Task: estimate the HSE06@PBE result for Zn6S5Se (P3m1) (-3% biaxial strain in the (0001) plane).
Answer: calculated lowest direct bandgap 2.627 eV

Q: What does HSE06 hybrid DFT give for Sr2SnRuO6 (I4/m)?
A: The calculated energy band gap is 1.8 eV.

Task: estimate the PBE+D3(BJ) result for Be3HgO4 (I-42m).
Answer: volume per atom 9 Å3/atom

Q: What does PET-MAD-S 1.6 (machine-learned potential) give for Y2Hf3C4P (R3m)?
A: The polycrystalline shear modulus in the Voigt-Reuss-Hill approximation is 111.9 GPa, the Hill-averaged Young's modulus is 267.3 GPa, the elastic modulus C11 is 290.6 GPa, the elastic modulus C12 is 69.47 GPa, the elastic modulus C13 is 81.00 GPa and the elastic modulus C33 is 268.9 GPa.

Q: What does DFT (PBEsol) give for KLaSn2O6 (P4/mmm)?
A: The electron effective mass m* is 0.21 m_0.

Task: estimate the RPBE result for TaVWC2 (R3m).
Answer: density of states within about 0.2 eV of the Fermi energy 0.606 states/eV per atom

Task: estimate the DFT (PBE) result for ordered Mg0.5Zn0.5F2 (P-421m) (-1% biaxial strain in the (001) plane).
Answer: E_strain 1.319 meV atom⁻¹ and average in-plane stress (tensile positive) -1.500 GPa

Task: estimate the MACE-MPA-0 (machine-learned potential) result for FeSi-type RuSi (P213).
Answer: polycrystalline longitudinal elastic wave velocity v_l 6.547 km s⁻¹, v_t (polycrystal) 3.767 km s⁻¹ and Debye temperature from elastic constants 527.5 K

Task: estimate the r2SCAN0 result for ScCu2GaO4 (P-3m1).
Answer: calculated lowest direct bandgap 4.767 eV

Q: What does LDA (VWN) give for HgCl (I4/mmm)?
A: The electron effective mass m* is 0.55 m_0.

Q: What does DFT (PBE) give for CuGaW2O8 (P2)?
A: The electron effective mass m* is 1.62 m_0.

Task: estimate the DFT (PBE) result for PtNiSi2 (Pmc21) (-3% uniaxial strain along [001]).
Answer: lattice parameter a 3.522 angstrom, lattice parameter b 5.897 angstrom, unit-cell parameter c 5.245 angstrom, volumetric mass density 9.449 g/cc, mean nearest-neighbour distance 2.335 angstrom and shortest Ni–X distance (X in the first shell) 2.317 angstrom

Task: estimate the DFT (PBEsol) result for Mg3Se2Te (P3m1) (-1.5% biaxial strain in the (0001) plane).
Answer: calculated energy band gap 1.5 eV

Task: estimate the DFT-LDA result for ordered Sc0.5In0.5N (R-3m) (+2.4% uniaxial strain along [1-100]).
Answer: calculated lowest direct bandgap 2.119 eV

Task: estimate the rVV10 result for 4H-SiC (started as P63mc (form 1)).
Answer: volumetric mass density 3.140 g/cc, mean nearest-neighbour distance 1.901 angstrom, lattice parameter a 3.104 angstrom, unit-cell parameter c 10.17 angstrom and minimum distance from Si to any other atom 1.899 angstrom
In experiments on it, the density is 3.2 g/cm³ (4H) and a = 3.073, c = 10.115 Å (4H).

Q: What does DFT (PBEsol) give for 4H-Ag (+2.4% biaxial strain in the (0001) plane, other dimensions held)?
A: The mean nearest-neighbour distance is 2.886 angstrom, the shortest Ag–X distance (X in the first shell) is 2.886 angstrom and the maximum first-shell Ag–neighbour separation r_max is 2.940 angstrom.

Task: estimate the DFT-LDA result for Y2GaAl3N6 (Cm) (remark: doubtful: it includes the strain energy of another functional's geometry).
Answer: E_f -1.5 eV/atom

Q: What does BLYP give for BaMgTi2O6 (Pmm2) (remark: doubtful)?
A: The electron effective mass m* is 1.03 m_0.

Q: What does DFT (PBE) give for In3GaAl2N6 (Cm) (+1% biaxial strain in the (100) plane)?
A: The calculated lowest direct bandgap is 0.799 eV.

Q: What does PET-OMat-S (machine-learned potential) give for ordered Ga0.5In0.5N (R3m)?
A: The wavenumber of the lowest-lying optical phonon at the Brillouin zone centre (negative if imaginary) is 107.2 1/cm.

Task: estimate the DFT (PBEsol) result for TiTa3Co8 (P-4m2).
Answer: density of states within about 0.4 eV of the Fermi energy 1.398 states/eV per atom, spin polarization around the Fermi energy -10.46 % and highest spin moment of any atom 0.322 Bohr magnetons

Task: estimate the optB88-vdW result for TaVO5 (P21/m) (+2.4% shear strain between [100] and [010]) (remark: doubtful: the cell may not be fully relaxed).
Answer: electron effective mass m* 1.64 m_0

Q: What does DFT (PBEsol) give for SnGeSi (Cm)?
A: The lattice parameter a is 13.70 angstrom, the lattice parameter b is 4.150 angstrom, the unit-cell parameter c is 5.895 angstrom, the volumetric mass density is 4.802 g/cc, the mean nearest-neighbour distance is 2.454 angstrom and the β angle of the conventional unit cell is 115.1 degrees.

Task: estimate the DFT (PBEsol) result for a sheet of AlCl3 (+3% biaxial strain in its plane).
Answer: VBM depth below vacuum 7.9 eV

Task: estimate the DFT (PBEsol) result for wurtzite GaAs (P63mc) (+0.75% uniaxial strain along [0001]).
Answer: lattice parameter a 4.005 angstrom, unit-cell parameter c 6.657 angstrom, volumetric mass density 5.194 g/cc, mean nearest-neighbour distance 2.463 angstrom, shortest As–X distance (X in the first shell) 2.463 angstrom and maximum first-shell As–neighbour separation r_max 2.482 angstrom
As measured, unstrained GaAs (F-43m) has a density of 5.31 g/cm³ (crystalline). As measured, unstrained GaAs (P63mc) has a = 3.989, c = 6.564 Å (powder).

Task: estimate the PET-OMAD-S (machine-learned potential) result for Al4P2AsSb (Cm) (-1.5% uniaxial strain along [010]).
Answer: E_strain 1.419 meV atom⁻¹ and uniaxial stress σ (positive in tension) -1.293 GPa

Q: What does PBE+D3(BJ) give for ordered WSe1.5Te0.5 (Pmm2) (remark: doubtful)?
A: The direction-averaged hole mass m_h (harmonic mean) is 1.005 m_0.

Task: estimate the GLLB-SC result for CdHgBr2I2 (P-4m2) (remark: doubtful).
Answer: direction-averaged hole mass m_h (harmonic mean) 0.726 m_0

Task: estimate the mBJ result for ordered Mg0.5Zn0.5O (P3m1) (+3% biaxial strain in the (0001) plane, other dimensions held).
Answer: direction-averaged hole mass m_h (harmonic mean) 1.564 m_0

Task: estimate the SCAN result for HfTi2VO8 (Cmmm) (remark: doubtful: the average over energy may be far from the value at the Fermi level itself, and can even change the other way).
Answer: density of states within about 0.4 eV of the Fermi energy 0.226 states/eV per atom and spin polarization around the Fermi energy 99.57 %

Task: estimate the HSE06@PBE result for PbZnSnSe4 (I-4) (+2% uniaxial strain along [001], other dimensions held).
Answer: calculated energy band gap 1.2 eV

Task: estimate the GW (G₀W₀@PBE) result for ordered Ba0.5Sr0.5ZrO3 (Pmm2) (+1.5% biaxial strain in the (001) plane).
Answer: calculated lowest direct bandgap 4.866 eV